Simulation summary

compound & symmetry & case & experimental value & theory & remark & result \\
\hline
CaAsS$_3$ & R$\bar{3}$ & cell parameters taken from CaPS$_3$ & - & r2SCAN+D3(BJ) & - & average electron effective mass 0.74 mₑ \\
ordered AuInS$_{1.5}$Te$_{0.5}$ & C2 & - & - & SG4 & - & isotropic shear modulus μ (Hill approximation) 13.91 GPa; Young's modulus (Voigt–Reuss–Hill average) 35.97 GPa; Poisson's ratio (Voigt–Reuss–Hill average) 0.293; longitudinal sound velocity v$_l$ (polycrystalline) 2.597 km s⁻¹; transverse wave speed c$_T$ in a polycrystalline solid 1.405 km s⁻¹ \\
Ag$_7$Al$_3$ & C2/m & - & - & r²SCAN & - & lattice parameter a 14.55 Å; lattice constant b 4.084 Å; lattice parameter c 5.695 Å; ρ 8.404 g/cc; mean NN distance 2.788 Å; ∠(a, c) of the conventional cell 102.4 degrees \\
Cs2CdClI3 & Immm & - & - & rSCAN & doubtful & reciprocal of the direction-averaged inverse hole effective mass 2.260 mₑ \\
phi-AgIn$_2$ & - & uniaxial ε_[001] = +1.5%, ε$_⊥$ = 0 & unstrained AgIn2 (C16, I4/mcm): band gap = 0 eV (a metal, no gap) & LDA & - & calculated VBM–CBM gap 0.00 eV \\
Na$_2$HgMnCl$_6$ & R3 & AFM, alternating (10$\bar{1}$0) planes & - & HSE & - & calculated VBM–CBM gap 2.83 eV \\
CsMg$_2$Cd$_2$As$_3$ & Pmmm & - & - & GGA-PBEsol & - & average electron effective mass 0.09 mₑ \\
FeRh4AgGa2 & P4/mmm & - & - & r²SCAN & - & ρ 10.59 g/cc; mean NN distance 2.605 Å; lattice parameter a 4.252 Å; lattice parameter c 6.199 Å; average Ag-site bond length (8 nearest neighbors) 2.685 Å \\
Pt$_4$NiAl$_2$Co$_3$ & Amm2 & - & - & HSE & - & calculated VBM–CBM gap 0.00 eV \\
Mn6Si & R-3m & - & - & r²SCAN & doubtful & formation enthalpy -0.08 eV per atom \\
ScInSi$_2$ & P$\bar{3}$m1 & - & - & GGA-PBEsol & - & average DOS within approximately ±0.2 eV of the Fermi level 0.353 states/eV per atom \\
UCd$_2$O$_5$ & C2/c & biaxially strained by +3% in the (001) plane & - & r²SCAN & doubtful: two programs disagree under PBEsol & lattice constant b 5.529 Å; longest Cd bond length in the first coordination shell 2.418 Å \\
Cr$_3$SiP & Cmcm & - & - & GGA-PBEsol & - & formation enthalpy -0.08 eV per atom \\
TaMnIr$_2$ & P4/mmm & 120° magnetic spiral & - & GGA-PBEsol & doubtful & relative total energy (ferromagnetic start = 0) 34.58 meV per Mn atom \\
ordered SnSe$_{0.5}$Te$_{0.5}$ & Pmn2$_1$ & under uniaxial strain of +2.4% in the [100] direction & - & TASK & - & reciprocal of the direction-averaged inverse hole effective mass 0.201 mₑ \\
YScIn$_2$N$_4$ & R3m & biaxially strained by +3% in the (0001) plane, cell otherwise fixed & - & r²SCAN & - & reciprocal of the direction-averaged inverse hole effective mass 0.672 mₑ; direction-averaged in-plane stress σ$_{ip}$ (positive for tension) 12.16 GPa \\
RbGeBiI6 & P312 & - & - & HSE06+BSE & - & E$_b$ (lowest direct exciton) 0.713 eV; photon energy of the first optically allowed exciton resonance 2.542 eV \\
Ni & - & - & volume = 10.94 Å³/atom (diffraction) & OFR2 & - & atomic volume 10.4 Å³/atom \\
Ti3Pt3Ge2Si & Imm2 & -0.8% biaxial strain in the (001) plane & - & r²SCAN & - & lattice parameter a 4.153 Å; lattice constant b 12.47 Å; lattice parameter c 5.982 Å; ρ 9.676 g/cc; mean NN distance 2.534 Å; minimum distance from Pt to its nearest neighbors 2.508 Å \\
Li4FeN2 & Immm & - & - & SOGGA & doubtful: this method may have relaxed the cell to another structure than the given one & magnetic moment per atom 0.19 μB per atom \\
Ca$_2$SrUO$_6$ & R$\bar{3}$ & - & - & PBEsol+U+D4 & - & lowest Γ-point phonon frequency excluding acoustic modes (imaginary reported as negative) 126.4 1/cm; mean high-frequency relative permittivity 3.905; orientationally averaged refractive index in the long-wavelength limit 1.976; birefringence (n$_e$ − n$_o$) 0.069 \\
TiCoGe & Pnma & - & - & SevenNet-l3i5 (machine-learned potential) & - & isotropic shear modulus μ (Hill approximation) 51.03 GPa; Young's modulus (Voigt–Reuss–Hill average) 138.8 GPa; Poisson's ratio (Voigt–Reuss–Hill average) 0.360; longitudinal sound velocity v$_l$ (polycrystalline) 5.701 km s⁻¹; transverse wave speed c$_T$ in a polycrystalline solid 2.667 km s⁻¹; elastic Debye temperature θ$_D$ 372.3 K \\
V3Cr3Sb2 & R32 & - & - & rSCAN & - & calculated VBM–CBM gap 0.00 eV \\
PdPt$_6$Ni$_5$ & Immm & - & - & GGA-PBEsol & - & formation enthalpy -0.07 eV per atom \\
Sn3Br2I4 & P-3m1 & - & - & GW (G₀W₀@r2SCAN) & - & calculated E$_g$^dir 2.753 eV \\
Ag$_2$HgZrS$_2$Te$_2$ & C2 & - & - & GGA-PBEsol & - & reciprocal of the direction-averaged inverse hole effective mass 0.699 mₑ \\
Li5PTe & P4/mmm & - & - & GGA-PBEsol & - & formation enthalpy -0.77 eV per atom \\
A15 V$_3$Pt & - & biaxially strained by -1% in the (001) plane & - & LDA & - & average DOS within approximately ±0.2 eV of the Fermi level 1.438 states/eV per atom \\
Pd2B & I4/mcm & on the lattice of Co2B & - & PET-OMat-S (machine-learned potential) & - & bulk modulus 887 GPa \\
Co$_6$Sn$_5$Al & Cmmm & - & - & HSE & - & magnetic moment per atom 0.47 μB per atom \\
FeGaO$_3$ & P6$_3$/mmc & - & - & PBEsol+DMFT & - & largest paramagnetic-state d-shell local moment at long times 4.768 Bohr magnetons; largest instantaneous d-shell magnetic moment 4.789 Bohr magnetons \\
ordered Mg$_{0.5}$Hg$_{0.25}$Zn$_{0.25}$Se & R3m & - & - & PET-OMat-S (machine-learned potential) & - & bulk modulus 46 GPa \\